Computed values

* fcc Zr: LAK mean atomic volume 25 Å^3/atom; vs observed: Zr (Im-3m): volume 23.72 Å³/atom (diffraction)
* WTaSTe3 (space group P3m1): rev-vdW-DF2 mean atomic volume 24 Å^3/atom
* BaNiF₄ (space group Cmc2₁, #36), -0.75% uniaxial strain along [100]: DFT-PBEsol mean atomic volume 14 Å^3/atom; vs observed: unstrained BaNiF4 (Cmc21): volume 14.59 Å³/atom (296 K, diffraction)
* GeSb2Te4 (space group R-3m), +0.5% biaxial strain in the (0001) plane: DFT-PBEsol mean atomic volume 29 Å^3/atom
* ScAlO₃ (space group Cm, #8): rigid-ion Morse (force field) mean atomic volume 11 Å^3/atom; vs observed: ScAlO3 (Pnma): volume 9.30 Å³/atom (283 K, diffraction)
* Sr2MnVO6 (space group Fm-3m): CHGNet 0.3.0 (machine-learned potential) mean atomic volume 12 Å^3/atom
* FeNiB (space group Ima2, #46), at 4 GPa: PET-OMat-S (machine-learned potential) mean atomic volume 9 Å^3/atom
* YSc₂InN₄ (space group I4̄m2, #119), +0.8% uniaxial strain along [110]: DFT-PBEsol mean atomic volume 12 Å^3/atom
* CuFeC₂O₆ (space group R3̄, #148): DFT-PBE mean atomic volume 10 Å^3/atom
* Eu₂PtAu (space group Fm3̄m, #225), +2.4% biaxial strain in the (001) plane: SevenNet-l3i5 (machine-learned potential) mean atomic volume 26 Å^3/atom
* InGa₃Se₃S (space group P3m1, #156), +1.5% uniaxial strain along [0001]: PBE+D3(BJ) mean atomic volume 25 Å^3/atom
* Ga4N2PAs (space group I-42m), +3% biaxial strain in the (110) plane: PET-MAD-S 1.6 (machine-learned potential) mean atomic volume 17 Å^3/atom
* SnGeSi₄N₈ (space group Pm, #6), +2.4% uniaxial strain along [100]: PET-OMAD-S (machine-learned potential) mean atomic volume 12 Å^3/atom
* Pb₂HfTiO₆ (space group Pmm2, #25): MACE-MPA-0 (machine-learned potential) mean atomic volume 14 Å^3/atom
* Ba₂MgTe₃ (space group P6̄, #174): PET-OMat-S (machine-learned potential) mean atomic volume 52 Å^3/atom
* ZnAl₂O₄ spinel (space group Fd3̄m, #227), -2.4% uniaxial strain along [001]: rigid-ion Morse (force field) mean atomic volume 9 Å^3/atom; vs observed: unstrained ZnAl2O4 (Fd-3m): volume 9.44 Å³/atom (diffraction)
* Li2TaNbO6 (space group I4mm), +1.5% biaxial strain in the (001) plane: BLYP mean atomic volume 13 Å^3/atom
* CaZn₃O₄ (space group I4̄2m, #121): DFT-r2SCAN mean atomic volume 13 Å^3/atom
* ordered Hf₀.₂₅Ti₀.₇₅O₂ (space group P4̄m2, #115), +1% biaxial strain in the (100) plane: DFT-PBEsol mean atomic volume 12 Å^3/atom
* MnCoNi₆ (space group P4/mmm, #123): DFT-PBE mean atomic volume 11 Å^3/atom
* Mn₂PtPd (space group Pmmm, #47): PET-OMat-S (machine-learned potential) (remark: doubtful: it relaxed to a cell whose proportions differ from the given one's by over 8%) mean atomic volume 15 Å^3/atom
* Rb₂ThF₆ (space group P6̄2m, #189): SevenNet-0 (machine-learned potential) mean atomic volume 18 Å^3/atom; vs observed: volume 17.29 Å³/atom (diffraction)
* Janus SnSSe: DFT (LDA) mean atomic volume 23 Å^3/atom
* Pd₂Ag₇Cu₃Sn₄ (space group Pm, #6), -3.6% uniaxial strain along [001]: DFT-PBEsol mean atomic volume 17 Å^3/atom
* TmFeBi₃ (space group Pbcm, #57): DFT-PBE mean atomic volume 26 Å^3/atom
* Ni (space group I4/mmm, #139), at 2 GPa: AM05 mean atomic volume 10 Å^3/atom; vs observed: Ni (Fm-3m) at ambient pressure: volume 10.94 Å³/atom (293 K, diffraction)
* fluorite-type PtAl₂ (space group Fm3̄m, #225): DFT-PBEsol mean atomic volume 17 Å^3/atom; vs observed: volume 17.20 Å³/atom (diffraction)
* InAlPSb (space group Pmm2, #25): DFT (LDA) mean atomic volume 26 Å^3/atom
* Hf₂GeO₆ (space group P3̄m1, #164): DFT-PBEsol mean atomic volume 10 Å^3/atom
* InGa₂Al₂P₅ (space group Imm2, #44): vdW-DF-cx mean atomic volume 22 Å^3/atom
* WMo2N3 (space group P63/mmc): DFT-r2SCAN mean atomic volume 10 Å^3/atom
* BaSrHf₂O₆ (space group P4/mmm, #123): DFT-PBE mean atomic volume 15 Å^3/atom